Crystal & Symmetry & Case & Method & Remark & Result & experimental value \\
\hline
MgO & P42/mnm & - & G0W0+BSE & - & ground-state direct-exciton binding energy 0.774 eV; lowest bright exciton energy 5.321 eV; n(589 nm) with excitonic effects 1.674 & MgO (Fm-3m): exciton binding energy = 0.08 eV, refractive index = 1.736 (mean index) \\
Sr3Ti2HfO9 & P-3m1 & - & HSE06+BSE & - & ground-state direct-exciton binding energy 0.623 eV; lowest bright exciton energy 3.509 eV; n(589 nm) with excitonic effects 2.283 & - \\
KRbH2F4 & I422 & - & HSE06+BSE & - & ground-state direct-exciton binding energy 1.954 eV; lowest bright exciton energy 7.179 eV; n(589 nm) with excitonic effects 1.430 & - \\
LuSc2F9 & R-3 & - & HSE06+BSE & doubtful & ground-state direct-exciton binding energy 2.001 eV; lowest bright exciton energy 6.435 eV; n(589 nm) with excitonic effects 1.610 & - \\
MgTiSiO5 & Cc & - & HSE06+BSE & - & ground-state direct-exciton binding energy 1.198 eV; lowest bright exciton energy 3.568 eV; n(589 nm) with excitonic effects 2.129 & - \\
NaMgAsO4 & I-4 & - & HSE06+BSE & - & ground-state direct-exciton binding energy 1.795 eV; lowest bright exciton energy 5.105 eV; n(589 nm) with excitonic effects 1.647 & - \\
BeS & P-3m1 & -1% biaxial strain in the (0001) plane & HSE06+BSE & - & ground-state direct-exciton binding energy 0.611 eV; lowest bright exciton energy 5.471 eV; n(589 nm) with excitonic effects 2.334 & - \\
KMgTlF4 & I4mm & - & HSE06+BSE & - & ground-state direct-exciton binding energy 0.946 eV; lowest bright exciton energy 4.186 eV; n(589 nm) with excitonic effects 1.823 & - \\
GaNbO4 & P2/c & - & HSE06+BSE & - & ground-state direct-exciton binding energy 0.636 eV; lowest bright exciton energy 4.247 eV; n(589 nm) with excitonic effects 2.301 & - \\
CsO3Br & R3m & - & HSE06+BSE & - & ground-state direct-exciton binding energy 2.319 eV; lowest bright exciton energy 3.863 eV; n(589 nm) with excitonic effects 1.772 & refractive index = 1.601 (powder, at 589 nm, along c, grain immersion in white light) \\
Li2CsCl3 & Immm & at the lattice parameters of Li2TlCl3 & HSE06+BSE & - & ground-state direct-exciton binding energy 0.861 eV; lowest bright exciton energy 6.148 eV; n(589 nm) with excitonic effects 1.760 & - \\
Ba2ZnO2BrCl & Cm & - & HSE06+BSE & - & ground-state direct-exciton binding energy 0.894 eV; n(589 nm) with excitonic effects 2.013 & - \\
ZrGe2O6 & P-31m & shear strain of +4.5% between the [11-20] and [0001] directions & HSE06+BSE & - & ground-state direct-exciton binding energy 0.574 eV; lowest bright exciton energy 4.835 eV; n(589 nm) with excitonic effects 2.144 & - \\
cubic ZnO2 & - & ε_biax = -1.5% in the (001) plane & HSE06+BSE & - & ground-state direct-exciton binding energy 1.198 eV; lowest bright exciton energy 3.373 eV; n(589 nm) with excitonic effects 1.923 & - \\
BNbO4 & F-43m & +2% (001) biaxial strain, out-of-plane dimension fixed & HSE06+BSE & - & ground-state direct-exciton binding energy 2.116 eV; lowest bright exciton energy 4.215 eV; n(589 nm) with excitonic effects 1.771 & - \\
CO2 & R-3m & at a pressure of 1.5 GPa & G0W0+BSE & - & ground-state direct-exciton binding energy 5.025 eV; lowest bright exciton energy 10.30 eV; n(589 nm) with excitonic effects 1.487 & CO2 (cubic) at ambient pressure: refractive index = 1.4 (at 589 nm, solid CO2) \\
CdSiF6 & R-3 & ε_biax = -2% in the (10-10) plane & HSE06+BSE & - & ground-state direct-exciton binding energy 1.649 eV; lowest bright exciton energy 6.440 eV; n(589 nm) with excitonic effects 1.476 & - \\
RbAgH2Cl4 & I222 & at the lattice parameters of RbAgH2Br4 & HSE06+BSE & - & ground-state direct-exciton binding energy 1.698 eV; lowest bright exciton energy 3.623 eV; n(589 nm) with excitonic effects 1.766 & - \\
KHBr2 & P63/mmc & - & HSE06+BSE & - & ground-state direct-exciton binding energy 1.371 eV; lowest bright exciton energy 4.394 eV; n(589 nm) with excitonic effects 1.806 & - \\
LaLuNb2O8 & Cm & - & HSE06+BSE & doubtful & ground-state direct-exciton binding energy 0.466 eV; lowest bright exciton energy 4.099 eV; n(589 nm) with excitonic effects 2.311 & - \\
TiAs2O6F2 & P-3m1 & - & HSE06+BSE & - & ground-state direct-exciton binding energy 1.226 eV; lowest bright exciton energy 3.688 eV; n(589 nm) with excitonic effects 1.894 & - \\
LiAsF6 & Fm-3m & on the lattice of LiPF6 & HSE06+BSE & - & ground-state direct-exciton binding energy 3.604 eV; lowest bright exciton energy 6.040 eV; n(589 nm) with excitonic effects 1.441 & - \\
NaYS2 & R3m & - & HSE06+BSE & - & ground-state direct-exciton binding energy 0.609 eV; lowest bright exciton energy 3.422 eV; n(589 nm) with excitonic effects 2.525 & - \\
isokite (CaMgPO4F) & - & shear strain of +2.25% between the [100] and [010] directions & HSE06+BSE & - & ground-state direct-exciton binding energy 1.032 eV; n(589 nm) with excitonic effects 1.700 & unstrained CaMgPO4F (isokite, C2/c): refractive index = 1.594 (at 589 nm, monoclinic) \\
alpha-MgCl2 & R-3m & - & HSE06+BSE & - & ground-state direct-exciton binding energy 0.561 eV; lowest bright exciton energy 6.471 eV; n(589 nm) with excitonic effects 1.854 & refractive index = 1.675 (at 589 nm) \\
MgCN2 & P63/mmc & at a pressure of 1.5 GPa & HSE06+BSE & - & ground-state direct-exciton binding energy 1.195 eV; n(589 nm) with excitonic effects 1.896 & - \\
LaCoH6 & R-3m & ε_biax = -1% in the (0001) plane & HSE06+BSE & doubtful & ground-state direct-exciton binding energy 0.637 eV; n(589 nm) with excitonic effects 2.736 & - \\
CaPbF6 & Fm-3m & - & G0W0+BSE & - & ground-state direct-exciton binding energy 3.127 eV; lowest bright exciton energy 5.005 eV; n(589 nm) with excitonic effects 1.445 & - \\
MgZrTiO5 & Cmc21 & at a pressure of 2 GPa & HSE06+BSE & - & ground-state direct-exciton binding energy 0.999 eV; lowest bright exciton energy 4.105 eV; n(589 nm) with excitonic effects 2.147 & - \\
KCuF2 & R-3m & - & G0W0+BSE & - & ground-state direct-exciton binding energy 3.099 eV; n(589 nm) with excitonic effects 1.548 & - \\
Mg5CdO6 & P2/m & at the lattice parameters of Mg5ZnO6 & HSE06+BSE & - & ground-state direct-exciton binding energy 0.551 eV; n(589 nm) with excitonic effects 1.821 & - \\
Li2SiO3 & Cc & - & HSE06+BSE & - & ground-state direct-exciton binding energy 1.291 eV; lowest bright exciton energy 5.985 eV; n(589 nm) with excitonic effects 1.678 & Li2SiO3 (amorphous): refractive index = 1.559 (at 589 nm) \\